First-principles data

[HSE06] ordered Sc0.5Al0.5N in P4/nmm: theoretical lowest direct band-gap energy E_dir = 1.271 eV
[PBE] CaSe2Zn in P3m1: hole effective mass (harmonic mean over directions) = 0.665 m0
[vdW-DF] LaNbS4 in C2/c: hole effective mass (harmonic mean over directions) = 0.487 m0
[PBE+D3] CaCl2 in Fm-3m: E_form = -2.55 eV/atom; vs measured: CaCl2 (Pnnm): formation enthalpy -795.4 kJ/mol (298 K)
[PBEsol] rocksalt BaTe in Fm-3m (remark: without LO-TO splitting): highest-frequency Γ mode without LO–TO splitting = 95 cm^-1
[AM05] AuSc in R-3m: volume = 18.8 Å³/atom; vs measured: AuSc (Pm-3m): volume 19.14 Å³/atom (diffraction)
[PBE] Al2PAs in P-4m2, +4.5% biaxial strain in the (001) plane, other dimensions held: theoretical bandgap energy = 1.37 eV
[PBEsol] COTi2 in R-3m: theoretical bandgap energy = 0.00 eV
[WC] half-Heusler TaFeSb in F-43m: K0 = 190 GPa
[PET-OMAD-S (machine-learned potential)] Rb3AgCl4 in Pm-3m: polycrystalline shear modulus in the Voigt-Reuss-Hill approximation = 9.53 GPa, Young's modulus (Voigt–Reuss–Hill average) = 24.60 GPa, highest phonon frequency at q = 0 for the cell used in the calculation = 167.5 cm^-1, isotropic Poisson ratio (VRH) = 0.291, polycrystalline longitudinal elastic wave velocity vl = 3.082 km/s, polycrystalline transverse sound velocity = 1.674 km/s
[PBEsol] ordered In0.5Ga0.5N in P3m1, (0001) biaxial strain, ε = +2.4% (remark: doubtful: the gap is so narrow that the bands may be inverted): average electron effective mass = 0.04 m0
[PBEsol] NiAl in P4/mmm, on the lattice of NiCu: lowest optical-branch frequency at the BZ center (negative for an imaginary mode) = 272.6 cm^-1
[PET-OMat-S (machine-learned potential)] MoW2 in P-3m1: E_form = -0.01 eV/atom
[optB88-vdW] LaCu2 in P6/mmm: volume = 20.8 Å³/atom; vs measured: volume 20.76 Å³/atom (diffraction)
[HSE06] fluorite-type Br2Sr: theoretical lowest direct band-gap energy E_dir = 5.624 eV
[r2SCAN] C2HfTa in P4/mmm: direction-averaged ρλ = 9.896 10⁻¹⁶ Ω m², basal-plane resistivity scaling figure of merit (ρ0λ) = 10.33 10⁻¹⁶ Ω m², bulk resistivity × MFP, c direction = 9.131 10⁻¹⁶ Ω m², isotropic Poisson ratio (VRH) = 0.196, polycrystalline longitudinal elastic wave velocity vl = 6.568 km/s, polycrystalline transverse sound velocity = 4.037 km/s
[PBEsol] purple plague (AuAl2) in Fm-3m: lattice parameter along the a axis = 6.003 Å, calculated density = 7.704 g/cm3, avg. NN distance rNN = 2.599 Å, shortest Au–neighbor distance in the first coordination shell = 2.599 Å, distance from Au to its farthest first-shell neighbor = 2.599 Å; vs measured: a = 5.998 Å (fluorite), density 7.71 g/cm³ (fcc, X-ray density from lattice constant)
[PBEsol] AlP in F-43m, at the lattice parameters of AlAs: theoretical bandgap energy = 1.65 eV; vs measured: unstrained AlP (F-43m): band gap 2.45 eV (300 K, indirect absorption edge)
[LDA] CdTe, P = 8 GPa: volume = 29.2 Å³/atom; vs measured: CdTe (F-43m) at ambient pressure: volume 34.01 Å³/atom (diffraction)
[PET-OMat-S (machine-learned potential)] rutile O2Os, (110) biaxial strain, ε = -3%: volume = 10.5 Å³/atom; vs measured: unstrained O2Os (P42/mnm): volume 10.75 Å³/atom (diffraction)
[PBE] RuSe2 in Pnnm, on the lattice of FeSe2: theoretical lowest direct band-gap energy E_dir = 1.220 eV
[PET-OMAD-S (machine-learned potential)] rock-salt LaS in Fm-3m: volume = 24.7 Å³/atom; vs measured: volume 24.24 Å³/atom (diffraction)
[WC] HgZn2S3 in P3m1: average electron effective mass = 0.10 m0
[PBEsol] ordered In0.5Al0.5N in P3m1, (0001) biaxial strain, ε = -1.6%: volume = 12.6 Å³/atom